DFT results

| formula | space group | system | theory | remark | result | observed |
|---|---|---|---|---|---|---|
| iridium (701) surface | Fm-3m | stepped surface with (100) terraces, unreconstructed | r2SCAN+rVV10 on rescaled PBEsol geometries | not checked against measurements | WF 5.51 eV | Ir (fcc (A1), Fm-3m): work function = 5.4 eV |
| Cu | Fm-3m | cleavage through a sheet of Re on Cu sites in the (111) plane, 4.52 Re per nm² or 1 per 4 primitive cells of the plane, neutral cell, cut between atomic planes 2.06 Å apart, with Re on the relaxed surface after cleaving | r²SCAN | - | WF (of the face with Re) 5.03 eV | - |
| zirconium disilicide (011) surface | Cmcm | outer planes as cut: Si2/Zr/Si/Si at depths of 0.0/0.5/0.7/1.1 Å, axes: 3.7 × 14.8 × 3.7 Å | RPBE//rev-vdW-DF2 | not checked against measurements; the surface reconstructs far from this termination | WF 4.31 eV | ZrSi2 (Cmcm): work function = 3.8 eV (298 K) |
| wolfram | Im-3m | (4 3 -1)-oriented surface, stepped surface with (110) terraces, unreconstructed | LDA on rescaled PBEsol geometries | not checked against measurements | WF 4.82 eV | - |
| titanium monosilicide (201) surface | Pnma | outer planes as cut: TiSi/Ti/Ti/TiSi at depths of 0.0/0.6/0.7/1.3 Å, axes: 6.5 × 3.6 × 5.0 Å | RPBE//rev-vdW-DF2 | not checked against measurements | WF 3.85 eV | - |
| Al | Fm-3m | (243) surface, unreconstructed, vicinal to (111) | r2SCAN+rVV10 on rescaled PBEsol geometries | not checked against measurements | WF 4.24 eV | Al (α-Al, fcc, Fm-3m): work function = 4.28 eV |
| copper dialuminide (111) surface | I4/mcm | outer planes as cut: Al/Cu2/Al/Al2 at depths of 0.0/0.2/0.4/1.0 Å, axes: 6.0 × 6.0 × 4.9 Å | rev-vdW-DF2 | not checked against measurements | WF 4.34 eV | - |
| bare (001)-oriented β-Mo2N surface | - | - | RPBE on r2SCAN+rVV10 geometries | - | WF 3.61 eV | - |
| Ru(0001) under 3% of biaxial tension | - | - | GGA-PBEsol | - | WF 5.04 eV | - |
| molybdenum (301) surface | Im-3m | stepped surface with (100) terraces, unreconstructed | RPBE on rescaled PBEsol geometries | not checked against measurements | WF 3.70 eV | Mo (Im-3m): work function = 4.29 eV (polycrystal, from I- surface ionization slope, high temperature, negative surface ionization) |
| rhodium monosilicide (102) surface | Pnma | outer planes as cut: Si/Rh/Rh/Si at depths of 0.0/0.6/1.1/1.7 Å, axes: 5.6 × 3.1 × 6.4 Å | RPBE//rev-vdW-DF2 | not checked against measurements | WF 4.57 eV | - |
| NiSi2 | Fm-3m | (221) surface, outer planes as cut: Si2/Ni/Si2/Ni at depths of 0.0/0.5/0.9/1.4 Å | RPBE//rev-vdW-DF2 | not checked against measurements | WF 4.78 eV | NiSi2 (Fm-3m): work function = 5.03 eV |
| metallic rhodium (401) surface | Fm-3m | stepped surface with (100) terraces, unreconstructed | LDA on rescaled PBEsol geometries | not checked against measurements | WF 5.19 eV | Rh (fcc, Fm-3m): work function = 4.75 eV (polycrystal) |
| nickel monoaluminide (211) surface | Pm-3m | - | r2SCAN+rVV10//rev-vdW-DF2 | not checked against measurements | WF 4.51 eV | NiAl (CsCl structure (B2), Pm-3m): work function = 4.81 eV ((110) face, photoemission low-energy cutoff) |
| dinickel silicide (102) surface | Pnma | outer planes as cut: Si/Si/Si/Si at depths of 0.0/0.1/0.2/0.3 Å, axes: 5.0 × 3.7 × 7.0 Å | rev-vdW-DF2 | not checked against measurements | WF 4.89 eV | Ni2Si (Pnma): work function = 4.94 eV |
| Ta | Im-3m | (750) surface, unreconstructed, vicinal to (110) | LDA on rescaled PBEsol geometries | not checked against measurements | WF 4.64 eV | Ta (bcc (A2), Im-3m): work function = 4.25 eV (thermionic emission) |